compound; space group; system; method; remark; result; measured
Ni4Cr; No. 87; -; r2SCAN meta-GGA; doubtful: it includes the strain energy of another functional's geometry; formation energy from the elements 0.1 eV per atom; -
TiO2-II; No. 60; -; DFT (PBE); -; "ρ_calc 4.221 g/cc; average nearest-neighbor distance ⟨d_NN⟩ 1.875 Å; lattice parameter along the a axis 4.579 Å; b 5.574 Å; c-axis lattice parameter 4.923 Å; average Ti-site bond length (7 nearest neighbors) 2.156 Å"; density = 4.33 g/cm³ (columbite TiO2-II), a = 4.531, b = 5.501, c = 4.906 Å (powder, on the paper's own axes)
Hf2S2SeTe; No. 156; +2.4% biaxial strain parallel to (0001); PBE+D3(BJ); -; computed band-gap energy 0.0 eV; -
AlGa3Se6; No. 8; -; DFT (PBE); -; average volume per atom 25 Å3/atom; -
CrMoW2C4; No. 8; -; DFT (PBEsol); -; "density of states within about 0.4 eV of the Fermi energy 0.239 states/eV per atom; ΔE relative to the Pmm2 ordered structure (44% unlike pairs) -3.653 meV per atom"; -
Cs2SiF6; No. 225; -; SevenNet-0 (machine-learned potential); -; formation energy from the elements -3.1 eV per atom; formation enthalpy = -2801 kJ/mol, or -3.226 eV/atom (298 K)
CsCl-type RuSi; No. 221; fixed RuAl cell; PW91; doubtful; density of states within about 0.2 eV of the Fermi energy 0.147 states/eV per atom; -
GaZr2S3; No. 164; under 0.5 GPa; DFT (PBEsol); -; density of states within about 0.2 eV of the Fermi energy 0.289 states/eV per atom; -
Ag5Cl3I2; No. 71; +2% biaxial strain parallel to (001); DFT (PBE); doubtful; m_h* (harmonic average over directions) 0.618 m0; -
ZnSnSeTe; No. 6; -3% biaxial strain parallel to (001); r2SCAN meta-GGA; -; "lattice parameter along the a axis 4.384 Å; b 4.103 Å; c-axis lattice parameter 6.490 Å; ρ_calc 5.626 g/cc; average nearest-neighbor distance ⟨d_NN⟩ 2.536 Å; d_min(Zn–first shell) 2.391 Å"; -
CrNiAs; P-62m; -3.6% biaxial strain in the (0001) plane; DFT (PBE); -; average volume per atom 13 Å3/atom; unstrained CrNiAs (P-62m): volume = 13.09 Å³/atom (diffraction)
Ge9Si; Imm2; -; PET-OMat-S (machine-learned potential); -; average volume per atom 24 Å3/atom; -
AlGaAs2; No. 156; -; r2SCAN meta-GGA; -; lowest zone-centre optic mode frequency (negative when imaginary) 68.73 cm-1; -
cubic NbN; -; -; DFT (PBE); -; average volume per atom 11 Å3/atom; volume = 10.47 Å³/atom (diffraction)
PtSe2; -; sheet, -2% biaxial strain in its plane; DFT (PBE); -; ionisation energy 5.6 eV; -
MgZnSe2; Cm; +2.4% uniaxial strain along [001], other dimensions held; DFT-LDA; -; electron effective mass m* 0.13 m0; -
MgLiP; No. 129; -; PET-OMat-S (machine-learned potential); -; formation energy from the elements -0.6 eV per atom; -
Sn3GeS8; -; sheet, +1% uniaxial strain along a shortest lattice vector; DFT (PBEsol); -; electron effective mass m* 0.39 m0; -
ReCrSr2O6; No. 225; -; DFT (PBEsol); doubtful; "lattice parameter along the a axis 7.728 Å; ρ_calc 7.333 g/cc; average nearest-neighbor distance ⟨d_NN⟩ 2.078 Å"; a = 7.815 Å (powder, X-ray diffraction)
Co3Mn5N2; No. 25; -; DFT-LDA; doubtful; magnetization M 0.7 μ_B/atom; -
GaAlAsSb; P3m1; -; PET-OMat-S (machine-learned potential); -; "Voigt–Reuss–Hill shear modulus 31.84 GPa; E_VRH 79.84 GPa; second-order elastic constant C11 101.5 GPa; second-order elastic constant C12 36.59 GPa; second-order elastic constant C13 24.15 GPa; second-order elastic constant C33 113.3 GPa"; -
In5P3Bi2; No. 119; -; DFT (PBEsol); -; "second-order elastic constant C44 23.75 GPa; VRH Poisson's ratio 0.320; polycrystalline longitudinal sound velocity 3.613 km s⁻¹; S-wave velocity of the polycrystalline material 1.857 km s⁻¹; elastic Debye temperature θ_D 199.5 K"; -
CoPt2MnB2; No. 8; -; DFT-LDA; -; magnetization M 0.6 μ_B/atom; -
Hf2CaBaO6; No. 99; P4mm-type order, 67% pairs of dissimilar atoms; optB88-vdW; doubtful: it includes the strain energy of another functional's geometry; formation energy from the elements -3.7 eV per atom; -